DFT results

AM05 predicts that CrB-type BV in Cmcm, orthorhombic has an atomic volume of 8.9 Å3/atom. In the lab, it shows a volume of 9.16 Å³/atom (295 K, diffraction).